Computed values

1. In5P4Sb (No. 160): PBEsol length of lattice vector a 4.241 Å, length of lattice vector c 52.21 Å, density ρ 5.020 g/cc, average distance from each atom to its closest neighbor 2.568 Å, shortest nearest-neighbor distance 2.530 Å
2. Re2Ti (No. 194): PBEsol Θ_D (elastic) 297.1 K
3. SnCa6GeO2 (No. 123): PBEsol maximum phonon frequency at Γ (simulation cell) 358.4 cm-1
4. PtSn3S7Se (No. 160), As-on-Se substitution, substituted fraction x = 1/4: PBEsol (remark: doubtful) computed widest gap in the density of states around E_F 0.262 eV
5. zinc-blende BeSe: PBE+D4 relative permittivity ε_r (electronic contribution, averaged over directions) 6.012, direction-averaged n(0) 2.452, optical anisotropy Δn (n_e − n_o) 0.000; vs lab value: electronic permittivity 6.1
6. GaSb: PBE length of lattice vector a 6.218 Å, density ρ 5.291 g/cc, average distance from each atom to its closest neighbor 2.692 Å, Ga–neighbour distance averaged over the 4 closest atoms 2.692 Å; vs lab value: a = 6.096 Å (zincblende, 298 K), density 5.619 g/cm³ (sphalerite)
7. (010) ZrHfO4 surface (No. 59), 7.2 Å thick layer: r²SCAN CBM depth below vacuum 2.19 eV
8. (110) LaO surface (No. 225), 7.2 Å thick layer: MACE-MPA-0 (machine-learned potential) surface energy per unit area 1.17 J/m2
9. Sn2TiSe6 (No. 164), In-on-Sn substitution, doped with 12.5% indium: r2SCAN+D3(BJ) length of lattice vector a 3.737 Å, length of lattice vector c 18.57 Å, mean distance between the dopant and its 6 nearest neighbours 2.721 Å, relative variation of the volume per atom 0.120 %
10. (11-20) CoMnSeTe surface (No. 156), 8.0 Å thick layer: MACE-MPA-0 (machine-learned potential) surface energy per unit area 0.35 J/m2
11. Al2Co3Ti (No. 51), neutral Co-on-Al antisite defect (site 2 of 2), 24-atom host supercell: PBE DOS within ~0.4 eV of E_F 0.620 states/eV per atom, DOS spin polarization near E_F 2.95 %, net μ_spin per cell 7.079 μB, maximum local spin moment 1.613 μB
12. Ba3CaF4Cl4 (I4mm), neutral Cl vacancy (13-fold site), 24-atom cell: r²SCAN net μ_spin per cell 1 μB, maximum local spin moment 0.019 μB